Computed values

GaIn₂P₃ (P3m1), uniaxial strain ∥ [0001]: +1.5% / GGA-PBE / calculated energy band gap 0.54 eV
aluminum niobate (AlNbO₄) (Pbcn), (001) plane strained biaxially by +1.2% / r²SCAN / longest Nb bond length in the first coordination shell 2.120 Å / strain perpendicular to the (001) plane -1.031 %
Ag3Cu3Sn2 (Pm) / GGA-PBEsol / mean atomic volume 16.1 A^3/atom
Hf₅S₆Se₂Te₂ (Cm), uniaxial strain ∥ [100]: +1% / PBE+D3(BJ) / energy difference ΔE with respect to the unstrained lattice 0.199 meV/atom / σ (uniaxial, tension positive) 0.271 GPa
β-mercurous molybdate (P2₁/c), uniaxial strain ∥ [001]: +2.4% / r²SCAN+D3(BJ) (remark: doubtful) / CBM effective mass 1.27 m_0
ZrPt3Se8 (P2/m) / PBE+D3(BJ) / cell parameter a 6.371 Å / lattice parameter b 3.751 Å / c-axis lattice parameter 10.73 Å / density 8.471 g/cm3 / mean nearest-neighbour (NN) spacing 2.551 Å / β (conventional cell) 90.79 degrees
GeSi (P6̄m2), uniaxially strained by +1.6% along [112̄0], zero transverse strain / GGA-PBE (remark: without LO-TO splitting) / highest phonon wavenumber at q = 0 (without LO–TO splitting) 460 1/cm; vs observed: Si0.5Ge0.5 (diamond-type random alloy, Fd-3m): highest zone-centre phonon = 490 cm⁻¹ (film, 300 K, Raman scattering)
MoReS₈Ta₂ (Cm), (100) in-plane biaxial strain of +2.4%, no out-of-plane cell relaxation / r²SCAN+D3(BJ) / energy difference ΔE with respect to the unstrained lattice 17.24 meV/atom / ⟨σ_∥⟩ (tension positive) 6.211 GPa